Simulation summary

1. NbWSi4 in P21/m: PET-MAD-S 1.6 (machine-learned potential) formation energy -0.38 eV/atom
2. ZnCd4S4Se in Cm: DFT (PBE) calculated band gap 1.01 eV
3. InP (indium(III) phosphide), (110) face, 12.6 Å thick: HSE06@PBE ionization energy 5.57 eV; vs measured: ionisation energy = 5.69 eV ((110) face, photoelectric threshold)
4. Cd3Br4Cl2 in P-1, sheet, 2 layers: PET-OMat-S+D3(BJ) (machine-learned potential) cleavage energy 0.20 J/m2
5. GeCrTe3, sheet: hybrid DFT (HSE06) ionization energy 5.14 eV
6. Hf2TiS6 in C2/m, no. 12: r²SCAN+D3(BJ) volume 21.2 Å³/atom
7. BiSbSTe2 in R3m, no. 160, sheet, N = 3 layers: optB86b-vdW (remark: doubtful) ionization energy 4.23 eV
8. In2YAlN4 in Pm, no. 6, Y-site Cd, substituted fraction x = 1/4: MACE-MPA-0 (machine-learned potential) substitution energy 3.86 eV
9. C54-titanium disilicide(001) surface, 8.6 Å thick: DFT (PBE) mean distance to the nearest neighbour 2.507 Å, distance between the film's outermost nuclei 6.427 Å, shortest distance between two atoms 2.479 Å
10. HgSnN2(11-20) surface in R3m, no. 160, 5.4 Å thick: DFT (PBEsol) surface energy 0.91 J/m2
11. YCu in Pm-3m, (110) surface, 12.3 Å film: DFT (PBE) work function 3.26 eV
12. TiSnSSe3 in Cm, no. 8, sheet, N = 3 layers: PBE+D3(BJ) mean distance to the nearest neighbour 2.543 Å, height between the outermost atoms 15.18 Å, mean spacing of the layers 5.986 Å
13. BaSi (barium monosilicide), (100) film, roughly 7 Å in thickness, outermost Ba sites occupied by Sr: r²SCAN+D4 work function 3.49 eV
14. LiZn, (001) film, about 7 Å thick, with Ag for the outermost Li: DFT (LDA) work function 4.43 eV
15. CdI2-type MgI2 in P-3m1: r²SCAN+D3(BJ) lattice constant a 4.149 Å, lattice constant c 6.899 Å, density 4.490 g/cm³, mean distance to the nearest neighbour 2.917 Å, mean distance from I to its 3 nearest neighbours 2.917 Å; vs measured: a = 4.14 Å (CdI2 type), density = 4.43 g/cm³ (observed density)
16. SnPb3O4 in I4mm, no. 107: HSE06@PBE calculated band gap 1.51 eV
17. PdSeS in P212121, (010) surface, 5.8 Å film: DFT (PBEsol) electron affinity 4.65 eV
18. GeSi3O8 in Cmmm, no. 65, neutral vacant O site (site 3 of 3), 24-atom simulation cell: DFT (PBE) mean outward shift of the defect site's first shell of neighbours -0.023 Å, largest shift of a host atom 0.092 Å
19. LaCr2BO6 in R32, neutral Cr-on-La antisite, 40-atom cell: DFT (PBE) mean outward shift of the defect site's first shell of neighbours -0.592 Å, largest shift of a host atom 0.636 Å
20. Ti4O5 in I4/m: MACE-MPA-0 (machine-learned potential) formation energy -2.83 eV/atom
21. AgInS2 (AIS) in R-3m, no. 166, (11-20) face, 3.8 Å thick: DFT (PBE) mean distance to the nearest neighbour 2.370 Å, distance between the film's outermost nuclei 3.157 Å, shortest distance between two atoms 2.332 Å
22. Ga3V3N8 in Pm, no. 6, neutral vacant N site (site 5 of 8), 28-atom simulation cell: revPBE calculated widest gap near the Fermi level 0.503 eV, calculated gap between filled and empty levels 0.000 eV
23. In2Ga2AlP5 in Cm, As substituting for P (next to 1 Al and 3 Ga), 1 in 15: DFT (PBE) calculated widest gap near the Fermi level 1.322 eV, calculated gap between filled and empty levels 1.322 eV
24. MgV2O6 (magnesium metavanadate) in C2/m, no. 12, (110) face, 9.8 Å thick: DFT (PBE) (remark: doubtful: it includes the strain energy of another functional's geometry) surface energy 0.49 J/m2